| compound | symmetry | case | expt. | theory | remark | result |
|---|---|---|---|---|---|---|
| TiIrO₄ | Cmmm | hydrogen substituting for oxygen (H_O) (next to 2 Ir and 1 Ti), 1 out of 16 | - | PBEsol | - | mean density of states in a window of roughly ±0.4 eV centred on EF 0.308 states/eV per atom |
| AgCd | Pm-3m | - | volume 18.46 Å³/atom (diffraction) | r2SCAN | - | volume per atom 18.8 A^3/atom |
| zinc metasilicate | C2/m | - | - | HSE06@PBE | - | calculated minimum vertical band gap 4.551 eV |
| (100)-oriented Co₂GeSi surface | P2₁ | film thickness 13.4 Å | - | PBE | doubtful: it includes the strain energy of another functional's geometry | surface energy 1.36 J/m² |
| HfZrN₂ | Pm | - | - | PBE | - | mean density of states in a window of roughly ±0.4 eV centred on EF 0.311 states/eV per atom |
| Bi5SbTe5Se | P3m1 | - | - | PBE+D3(BJ) | - | mass per unit volume 8.039 g/cm3; avg. NN distance rNN 3.067 Å; lattice parameter along the a axis 4.369 Å; unit-cell edge length c 23.53 Å; average distance d_avg from Bi to the 3 nearest atoms 3.062 Å; average distance d_avg from Sb to the 3 nearest atoms 3.026 Å |
| SnSi₄C₅ | P3m1 | neutral vacant carbon site (Va_C) (site 3 of 5), 30-atom supercell, referenced to the pure elements | - | PET-OMat-S (machine-learned potential) | - | defect formation energy -0.60 eV |
| KYCdAs₂ | Cmc2₁ | - | - | AM05 | - | effective mass of electrons 0.34 m_e |
| Cd₂Hg₂ZnS₅ | Imm2 | - | - | PBEsol | - | effective mass of electrons 0.06 m_e |
| B2 NiMn | Pm-3m | (110) surface, 8.1 Å film | - | PBE | - | mean density of states in a window of roughly ±0.2 eV centred on EF 0.634 states/eV per atom; spin polarisation in the vicinity of the Fermi level -19.87 %; largest local magnetic moment (spin contribution) 3.562 μB |
| PtPd₃Ni₂Si₃ | Amm2 | neutral vacant palladium site (Va_Pd) (site 2 of 2), 36-atom supercell, referenced to the pure elements | - | MACE-MPA-0 (machine-learned potential) | - | defect formation energy 1.60 eV |
| Ruddlesden–Popper cesium tetrachlorocadmate | - | - | formation enthalpy -1326 kJ/mol (powder, 298.1 K, solution calorimetry) | LDA | doubtful: it includes the strain energy of another functional's geometry | formation energy per atom -1.79 eV atom⁻¹ |
| Zn₂GeSiN₄ | Pc | - | - | PET-MAD-S 1.6+D3(BJ) (machine-learned potential) | - | bulk modulus K 195 GPa |
| (100)-oriented orthorhombic platinum silicide surface | - | film thickness 11.2 Å | PtSi (Pnma): work function 5.4 eV (300 K) | PBEsol | - | workfunction 5.05 eV |
| (100)-oriented In₄GaBi₅ surface | I4̄m2 | film thickness 9.6 Å | - | WC | - | conduction band minimum below the vacuum level 3.89 eV |
| (112̄0)-oriented K₂ClI surface | R3̄m | film thickness 11.4 Å | - | WC | - | surface energy 0.24 J/m² |
| VPBr | P63mc | sheet, 4 layers | - | PBE+D3(BJ) | - | avg. NN distance rNN 2.421 Å; thickness d from the bottommost to the topmost atom 20.78 Å; average spacing between adjacent layers 5.880 Å |
| NaMnAs | P4/nmm | neutral As vacancy, 24-atom cell | - | PBEsol | - | mean radial displacement of the defect's first coordination shell (positive outward) -0.135 Å; largest atomic shift in the host crystal 0.141 Å |
| Ba2YTaO6 | Fm-3m | (110) surface, 8.9 Å film | bulk Ba2YTaO6 (Fm-3m): band gap 4.6 eV (powder, diffuse reflectance) | PBE | - | calculated E_gap 2.21 eV |
| kesterite CZTSe | - | indium substituting for tin (In_Sn), 1 out of 4 | - | PBEsol | - | substitution energy E_sub -0.32 eV |
| VWN₂ | Imm2 | - | - | r2SCAN | - | mean density of states in a window of roughly ±0.2 eV centred on EF 0.510 states/eV per atom; average electron speed at the Fermi level 3.963 10⁵ m/s |
| arsenic triselenide | C2/m | - | As2Se3 (phase not stated): smallest direct gap 2.0 eV (single crystal, 300 K, optical absorption) | PW91 | - | calculated minimum vertical band gap 0.620 eV |
| CdZnS₂ | P3m1 | neutral vacant zinc site (Va_Zn), 36-atom supercell, referenced to the pure elements | - | LDA | doubtful: it includes the strain energy of another functional's geometry | defect formation energy 4.09 eV |
| (100)-oriented Hf₂Zr₂AuCu surface | C2/m | film thickness 11.2 Å | - | PBE | - | mean density of states in a window of roughly ±0.2 eV centred on EF 1.386 states/eV per atom |
| sulvanite copper niobium sulfide | - | chlorine substituting for sulfur (Cl_S), 12.5% Cl-doped | - | PBE | doubtful: the moment doesn't fit the electron count, so bands are partly filled on this k-mesh | calculated largest spacing between adjacent energy levels near the Fermi level 1.074 eV; calculated E_gap (HOMO-LUMO) 0.000 eV |
| ScAl₃N₄ | Pm3̄m | neutral vacant aluminum site (Va_Al), 32-atom supercell, referenced to the pure elements | - | PBE | doubtful: it includes the strain energy of another functional's geometry | defect formation energy 6.63 eV |
| (001)-oriented Cr₂TiS₄ surface | C2/m | film thickness 15.8 Å | - | r2SCAN+rVV10 | doubtful | workfunction 4.82 eV |
| Mg2Zn2S3Te | Amm2 | - | - | LDA | - | effective mass of electrons 0.17 m_e |
| AlB2-type niobium diboride | P6/mmm | hafnium substituting for niobium (Hf_Nb), biaxial ε∥ = +1.2% on (0001), doping level 1/8 | - | rev-vdW-DF2 | - | mean density of states in a window of roughly ±0.4 eV centred on EF 0.311 states/eV per atom |
| HfZr₂N₃ | P3̄m1 | sodium substituting for hafnium (Na_Hf), 25% Na-doped | - | PBE | - | mean density of states in a window of roughly ±0.4 eV centred on EF 0.292 states/eV per atom |
| HfTi2SiO8 | Pm | F substituting for O (site 8 of 8), 6.25% F | - | PBEsol | - | net magnetic moment of the simulation cell (spin only) 0.988 μB; largest local magnetic moment (spin contribution) 0.301 μB |
| MnCoGe₂ | C2/m | - | - | LDA | - | mean density of states in a window of roughly ±0.2 eV centred on EF 0.734 states/eV per atom; spin polarisation in the vicinity of the Fermi level 20.24 %; largest local magnetic moment (spin contribution) 0.494 μB |